DFT results

When Ta3Zr3CN2 (P3m1, #156) is calculated with HSE06, the volume is 14.8 Å³ per atom.
When half-Heusler ZrCoSb (F-43m) is calculated with r2SCAN+SOC, the volume is 18.6 Å³ per atom.
We ran PET-OMAD-S (machine-learned potential) on NaBrF2 (P6_3/mmc, #194) (under 4 GPa) and found that its volume is 16.1 Å³ per atom.
We ran BEEF-vdW on Ta2Ru3IrAl2 (P4mm, #99) and found that its volume is 14.9 Å³ per atom.
When NbTa2W3 (Amm2, #38) is calculated with PBEsol, the volume is 16.5 Å³ per atom.
When Mg2Zn3CdSe4Te2 (Cm, #8) is calculated with PET-OMAD-S (machine-learned potential), the volume is 26.5 Å³ per atom.
We ran OFR2 on Zr2TaNbO8F2 (P2, #3) and found that its volume is 13.2 Å³ per atom.
When IrCuPt4 (I422) is calculated with PBEsol, the volume is 15.0 Å³ per atom.
We ran PET-OMAD-S (machine-learned potential) on PbSi3 (P-4m2, #115) and found that its volume is 24.2 Å³ per atom.
When 4H-SiC (P6_3mc, #186) (ε_biax = -1% in the (11-20) plane) is calculated with GFN1-xTB (tight binding), the volume is 11.1 Å³ per atom. In experiments on unstrained SiC (51-layer polytype, R3m), the volume is 10.34 Å³/atom (diffraction).
We ran PBEsol on TaTiSb (P4/nmm) and found that its volume is 18.4 Å³ per atom.
We ran r²SCAN on Be3Zn2SeTe4 (R3m) and found that its volume is 23.8 Å³ per atom.
When CoPdNi2 (P4/mmm) is calculated with r²SCAN, the volume is 11.9 Å³ per atom.
We ran r2SCAN+D3(BJ) on Sr2CdO2Br2 (C2/m, #12) and found that its volume is 22.8 Å³ per atom.
We ran MS1 on SrAg2S2 (I4/mmm, #139) and found that its volume is 21.5 Å³ per atom.
We ran LDA on IrIn (Pm-3m, #221) and found that its volume is 16.3 Å³ per atom.